Compound & Space group & System & Functional & Remark & Result & measured \\
\hline
anosovite-type tantalum(V) nitride & - & - & r2SCANh & - & volume 12.7 Å³/atom & volume = 12.82 Å³/atom (diffraction) \\
Tb(SeO3)F & P2_1/m, No. 11 & (100) facet & r2SCAN & 4f levels left out & ionization energy 7.50 eV & - \\
ZrGe2O6 & P4_2/mnm, No. 136 & - & r2SCAN & - & shear modulus 121 GPa; Young's modulus 310 GPa & - \\
Al27AsP26 & F-43m, No. 216 & - & B3LYP & - & energy of formation -0.95 eV/atom & - \\
ordered CuGaTe0.5Se1.5 & C2, No. 5 & - & r2SCAN & - & energy of formation -0.50 eV/atom & - \\
Cu8Ti15RuO40 & P1 & - & HSE06 & - & density 4.83 g/cm³; energy above competing phases 65 meV/atom & - \\
Y6SbS4 & Cmcm, No. 63 & - & r2SCAN & - & bulk modulus 85 GPa & - \\
TlAc4Te3 & I4/mmm, No. 139 & (001) facet & r2SCAN & on the TlAc2Te side of (001), next to Ac and Tl & barrier to splitting adsorbed H2 in r2SCAN 0.69 eV; barrier to splitting gaseous H2 in r2SCAN 0.537 eV; energy of H2's fragments side by side in r2SCAN -0.32 eV; transition-state energy for splitting H2 in r2SCAN 0.54 eV & - \\
luzonite-type Ga0.75Al0.25As & - & - & DD-RSH-CAM with spin-orbit coupling & - & theoretical excess of the least direct gap over the band gap by DD-RSH-CAM 0.00 eV & - \\
Rb2K2OI2 & I4/mmm & - & HSE06 & - & theoretical least direct gap 2.44 eV & - \\
Mn3Pd7 & C2/m, No. 12 & (310) facet & r2SCAN & - & work function 4.45 eV & - \\
TbY2Pd & Pnma, No. 62 & (031) facet & r2SCAN & - & work function 3.34 eV & - \\
HgCd2 & I4/mmm & - & r2SCAN & - & density 10.32 g/cm³; energy above competing phases -2 meV/atom; cohesive energy 0.87 eV/atom; states at Fermi level 0.28 per eV per atom & - \\
Hf4Co2In5 & P2/m, No. 10 & (10-1) facet & r2SCAN & - & work function 4.49 eV & - \\
YAl7N8 & Cm, No. 8 & Mn substitutional on Y & r2SCAN, against HSE06's band edges & - & defect's donor level, below the conduction-band bottom 2.64 eV; defect's acceptor level, above the valence-band top 2.54 eV; defect's deepest level, from the nearer band edge 1.99 eV; peak of the defect's emission 1.84 eV; defect's classical barrier to capture 1.20 eV & - \\
CaPd2Ag & I4/mmm, No. 139 & (100) facet & r2SCAN & - & surface energy 1.01 J/m2 & - \\
ordered Hg0.25Cd0.75O & Pmn2_1, No. 31 & (230) facet & r2SCAN & perhaps lowered by a distortion & surface energy 0.78 J/m2 & - \\
In2TeSe4 & I4/m, No. 87 & (100) facet, sites: 1 & the study of adsorption in the RPA (on RPBE's orbitals and r2SCAN+rVV10's structures) & - & adsorption energy of CO in the RPA -0.16 eV & - \\
double perovskite La2MgGeO6 & - & - & HSE06 & - & theoretical least direct gap 6.10 eV; theoretical band gap with spin-orbit coupling 5.98 eV & - \\
YPd4Al8 & I4/mmm, No. 139 & - & r2SCAN+rVV10 & - & volume 15.9 Å³/atom & - \\
osmium diselenide & Pnnm, No. 58 & - & r2SCAN & - & volume 18.6 Å³/atom & OsSe2 (Pa-3): volume = 17.52 Å³/atom (diffraction) \\
CdGaSbTe & Pmn2_1, No. 31 & - & r2SCAN & - & bulk modulus 45 GPa & - \\
GeAsSe & Pnna & - & an optimally tuned hybrid (PBE-based) & - & tuned share of exact exchange at short range 29.3 %; spread of the Wannier function that it's tuned on 2.60 Å² & - \\
Ca3Cu2Pb2P4 & R-3m & - & vdW-DF3-opt2 & - & net moment 0.00 μB/atom & - \\